Task: estimate the PBE result for the IrNiSi2 (010) surface [Pmc2_1, No. 26] (17.9 Å thick film).
Answer: near-Fermi-level density of states (DOS, window half-width ≈ 0.2 eV) 0.329 states/eV per atom

Q: What does PBEsol give for Ga2AlPSb2 [P3m1]?
A: The near-Fermi-level density of states (DOS, window half-width ≈ 0.4 eV) is 0.055 states/eV per atom.

Task: estimate the LAK result for a Pb dopant on a Li site (PbLi) (site 2 of 2) in Li2O6TeZr [R3, No. 146] (dopant: Pb, 25%) (remark: doubtful).
Answer: net spin magnetic moment per cell 1 μB

Q: What does PBEsol give for MoN6W3Zr2 [Cm, No. 8]?
A: The near-Fermi-level density of states (DOS, window half-width ≈ 0.4 eV) is 0.293 states/eV per atom and the ΔH_mix relative to ZrMo2N3 (Cmc21) and ZrW2N3 (Cmc21) is -2.448 meV per atom.

Task: estimate the PBEsol result for ordered W0.5Mo0.5Ge [P-3m1, No. 164].
Answer: E_f 0.0 eV per atom

Q: What does PBEsol give for a P dopant on a S site (PS) (6-fold site) in AgAlS2 [P3m1, No. 156] (dopant: P, 5.56%) (remark: doubtful: the moment doesn't fit the electron count, so bands are partly filled on this k-mesh)?
A: The calculated widest DOS gap near the Fermi level E_F is 1.280 eV and the calculated energy of the lowest unoccupied state relative to the highest occupied state is 0.000 eV.
When undoped AgAlS2 (I-42d) is measured, the band gap is 3.13 eV (single crystal, room-temperature gap).

Q: What does r2SCAN give for Hf substituting for Y in YRu2Si2 [I4/mmm] (1 in 5)?
A: The a is 4.148 Å, the cell length c is 9.453 Å, the average bond length at the dopant site (18 nearest neighbors) is 3.183 Å and the relative variation of the volume per atom is -1.718 %.

Q: What does PBE give for Al substituting for Ge in GeSiO4 [I-4] (1 in 5)?
A: The net spin magnetic moment per cell is 1 μB and the max. atomic spin moment m_s is 0.137 μB.

Task: estimate the HSE06@PBE result for an ultrathin sheet of β-GaSe (2 layers thick).
Answer: IP 5.9 eV
As measured, GaSe (phase not stated) has an ionisation energy of 5.4 eV.

Task: estimate the r2SCAN result for HfZrGeTiO8 [I-4].
Answer: calculated band gap 2.6 eV

Q: What does PET-MAD-S 1.6 (machine-learned potential) give for WMoTe4 [Pmn21] (remark: doubtful: it includes the strain energy of another functional's geometry)?
A: The E_f is -0.2 eV per atom.

Q: What does WC give for MoNbSe4 [P-6m2, No. 187] (remark: doubtful)?
A: The near-Fermi-level density of states (DOS, window half-width ≈ 0.4 eV) is 0.390 states/eV per atom.

Q: What does r2SCAN give for the BiIO2Sr (100) surface [Cmcm, No. 63] (8.8 Å thick film)?
A: The avg. NN distance r_NN is 2.454 Å, the extent of the slab's atomic coordinates along the surface normal is 8.572 Å and the smallest interatomic separation is 2.071 Å.

Task: estimate the PBE+D3(BJ) result for the ClOPSb2 (100) surface [P4/nmm, No. 129] (7.8 Å thick film) (remark: doubtful: it includes the strain energy of another functional's geometry).
Answer: surface energy γ 0.6 J m-2

Task: estimate the PBEsol result for Ba3Ta2O8 [R-3m] (remark: doubtful).
Answer: reciprocal of the direction-averaged inverse hole effective mass 2.453 mₑ

Q: What does LDA give for Se substituting for S in pyrite-type NiS2 [Pa-3] (1 in 16) (remark: doubtful: it includes the strain energy of another functional's geometry)?
A: The substitutional energy is 0.6 eV.

Q: What does r²SCAN+rVV10 give for Hf2Zr2CN3 [R-3m] (remark: doubtful: it includes the strain energy of another functional's geometry)?
A: The E_f is -1.9 eV per atom.

Q: What does PBE give for Al3AsInN3 [P3m1, No. 156] ((0001) biaxial strain ε_∥ = +3%, ordered-cell indexing)?
A: The near-Fermi-level density of states (DOS, window half-width ≈ 0.4 eV) is 0.089 states/eV per atom.

Q: What does PET-OMat-S (machine-learned potential) give for the Al2GaN4Y (010) surface [C2/m, No. 12] (7.7 Å thick film)?
A: The surface energy γ is 2.0 J m-2.

Task: estimate the PBEsol result for the chalcopyrite As2CdGe (110) surface (4.2 Å thick film).
Answer: avg. NN distance r_NN 2.420 Å, extent of the slab's atomic coordinates along the surface normal 3.218 Å and smallest interatomic separation 2.360 Å

Q: What does PET-OMAD-S (machine-learned potential) give for a neutral vacancy on the W sublattice (VW) (site 1 of 3) in ordered W0.75Mo0.25Te2 [Pmm2, No. 25] (24-atom cell, chemical potentials of the pure elements) (remark: doubtful: it includes the strain energy of another functional's geometry)?
A: The E_f is 2.2 eV.

Q: What does AM05 give for Zn2Cd3S4Te [I-4m2] (remark: doubtful: the pseudopotential, basis or grid may have caused an error)?
A: The ΔH_mix relative to Zn5S4Te (I-4m2) and Cd5S4Te (I-4m2) is 5.375 meV per atom.

Task: estimate the PBE result for an I dopant on a Te site (ITe) in a sheet of PtSe3TeTi (1 in every 6 substituted) (remark: doubtful: it includes the strain energy of another functional's geometry).
Answer: substitutional energy 0.0 eV

Q: What does PET-MAD-S 1.6 (machine-learned potential) give for a sheet of ZrSnSe3S?
A: The alloy formation energy referenced to the corresponding ZrSnSe4 and ZrSnS4 sheets is 9.113 meV per atom.

Task: estimate the PBEsol result for the ordered PbSe0.4Te0.6 (010) surface [C2/m, No. 12] (9.5 Å thick film).
Answer: surface energy γ 0.3 J m-2

Task: estimate the revPBE+D3 result for the ordered AlP0.8As0.2 (11-20) surface [R3m, No. 160] (7.8 Å thick film).
Answer: electron affinity 4.1 eV

Task: estimate the LDA result for a N dopant on an O site (NO) (site 1 of 4) in ordered Hf0.25Ti0.75O2 [P2/m, No. 10] (dopant: N, 6.25%).
Answer: a 4.606 Å, b 3.006 Å, cell length c 9.249 Å, average bond length at the dopant site (3 nearest neighbors) 2.021 Å and relative variation of the volume per atom 0.705 %

Task: estimate the PBEsol result for the GaN4ScY2 (11-20) surface [R3m, No. 160] (8.2 Å thick film).
Answer: surface energy γ 2.1 J m-2

Task: estimate the PBEsol result for the Ni (001) surface (8.7 Å thick film).
Answer: avg. NN distance r_NN 2.414 Å, extent of the slab's atomic coordinates along the surface normal 6.828 Å and smallest interatomic separation 2.405 Å

Task: estimate the PBE result for a neutral P vacancy in beta-Li3PO4 [Pmn21] (32-atom cell).
Answer: average outward displacement of the defect's nearest neighbors -0.138 Å and largest displacement of a host atom 0.362 Å

Q: What does PET-OMat-S (machine-learned potential) give for a neutral vacancy on the Zr sublattice (VZr) (next to 2 C and 4 N) in CN3Zr4 [C2/m, No. 12] (32-atom cell, chemical potentials of the pure elements)?
A: The E_f is 5.9 eV.

Task: estimate the PBEsol result for InGaS3 [Cc].
Answer: B_0 26 GPa